{"compound": "MnRuPtCo", "space_group": "P4mm", "method": "DFT-PBE", "remark": "not the ground state", "density [g/cm³]": 12.70, "mean distance to the nearest neighbour [Å]": 2.576, "lattice constant a [Å]": 2.720, "lattice constant c [Å]": 7.251, "mean distance from the Ru site to its 13 nearest neighbours [Å]": 2.721}
{"compound": "Mo₃WTe₈", "space_group": "Imm2", "system": "+1% (010) biaxial strain", "method": "r2SCAN+rVV10", "lattice constant a [Å]": 3.582, "lattice constant b [Å]": 28.27, "lattice constant c [Å]": 6.205, "density [g/cm³]": 7.888, "mean distance to the nearest neighbour [Å]": 2.731, "shortest distance from Te to its first shell of neighbours [Å]": 2.729}
{"compound": "Ta₂NbMoP₄", "space_group": "P3m1", "system": "+3% (0001) biaxial strain", "method": "DFT-r2SCAN", "volume [Å³/atom]": 16.1}
{"compound": "Cs₆OCl₄", "space_group": "R-3c", "method": "PBEsol+D3(BJ)", "remark": "doubtful: it includes the strain energy of another functional's geometry", "energy of formation [eV/atom]": -1.88}
{"compound": "KLaTi₂O₆", "space_group": "P4/mmm", "system": "Amm2 symmetry before relaxation", "method": "MS2", "remark": "doubtful: it includes the strain energy of another functional's geometry", "energy of formation [eV/atom]": -3.15}
{"compound": "hcp Cu", "system": "+1% [11-20] uniaxial strain", "method": "DFT-PBE", "remark": "without LO-TO splitting", "top optical phonon [cm-1]": 239}
{"compound": "LaLuAl₂O₆", "space_group": "P4/mmm", "method": "DFT (LDA)", "lowest optical phonon at the zone centre (negative if imaginary) [cm⁻¹]": -101.6}
{"compound": "BiSb", "space_group": "Fm-3m", "method": "AM05", "remark": "doubtful", "density of states within about 0.2 eV of the Fermi level [states/eV per atom]": 0.187, "energy relative to the R3m structure [meV/atom]": 46.99}
{"compound": "Mo₃VS₈", "space_group": "Pmm2", "method": "PBE+D3(BJ)", "density of states within about 0.4 eV of the Fermi level [states/eV per atom]": 0.243}
{"compound": "ScVSn2", "space_group": "Pmn21", "system": "spins ferromagnetic", "method": "DFT-PBE", "density of states within about 0.2 eV of the Fermi level [states/eV per atom]": 0.634, "spin polarisation near the Fermi level [%]": 4.13, "largest spin moment on one atom [μB]": 1.436}
{"compound": "GaAl₂Sb₃", "space_group": "P3m1", "system": "+1.2% [0001] uniaxial strain", "method": "PET-OMAD-S (machine-learned potential)", "volume [Å³/atom]": 29.1}
{"compound": "KLiNb₂O₆", "space_group": "R32", "method": "DFT-PBE", "mean electron mass [m_e]": 0.50}
{"compound": "GaAlN2", "space_group": "I-42d", "method": "HSE06@PBE", "computed band gap [eV]": 4.24}
{"compound": "rock-salt SiC", "space_group": "Fm-3m", "method": "WC", "volume [Å³/atom]": 8.4, "experiment": "SiC (24-layer polytype, R3m): volume = 10.37 Å³/atom (diffraction)"}
{"compound": "MgFeGe", "space_group": "P-62m", "method": "SevenNet-0 (machine-learned potential)", "bulk modulus [GPa]": 86}
{"compound": "HfNb₂CN₂", "space_group": "P3m1", "system": "+3% (0001) biaxial strain, out-of-plane dimension fixed", "method": "BLYP", "density of states within about 0.2 eV of the Fermi level [states/eV per atom]": 0.504, "energy relative to the unstrained cell [meV/atom]": 35.26, "mean in-plane stress, positive in tension [GPa]": 15.01}
{"compound": "Mn₃Co₃GaGe", "space_group": "P4mm", "system": "+2% [001] uniaxial strain", "method": "DFT-PBE", "net moment [μB/atom]": 1.19}
{"compound": "Al₂Ga₂P₂AsSb", "space_group": "Cm", "system": "-1.5% (100) biaxial strain", "method": "DFT-PBEsol", "mean electron mass [m_e]": 0.28}
{"compound": "Zn₂Hg₂S₂TeSe", "space_group": "Pm", "system": "-1% (001) biaxial strain", "method": "DFT-PBE", "lattice constant a [Å]": 6.838, "lattice constant b [Å]": 4.181, "lattice constant c [Å]": 7.390, "density [g/cm³]": 6.308, "mean distance to the nearest neighbour [Å]": 2.461, "shortest distance from S to its first shell of neighbours [Å]": 2.337}
{"compound": "TiSiC2", "space_group": "P63mc", "system": "+2% biaxial strain in the (0001) plane", "method": "DFT-PBE", "remark": "without LO-TO splitting", "top optical phonon [cm-1]": 769}
{"compound": "Ru₃Co", "space_group": "Pmm2", "method": "LAK", "remark": "doubtful", "volume [Å³/atom]": 13.6}
{"compound": "Ag₂LiCl₂Br", "space_group": "P3m1", "system": "+3% (0001) biaxial strain, out-of-plane dimension fixed", "method": "PET-MAD-S 1.6+D3(BJ) (machine-learned potential)", "energy relative to the unstrained cell [meV/atom]": 9.339, "mean in-plane stress, positive in tension [GPa]": 2.267}
{"compound": "MgAg₂SiSe₄", "space_group": "I-4", "method": "DFT-PBEsol", "volume [Å³/atom]": 24.5}
{"compound": "NiAs-type MoN", "space_group": "P63/mmc", "method": "PET-MAD-S 1.6 (machine-learned potential)", "remark": "without LO-TO splitting", "top optical phonon [cm-1]": 634}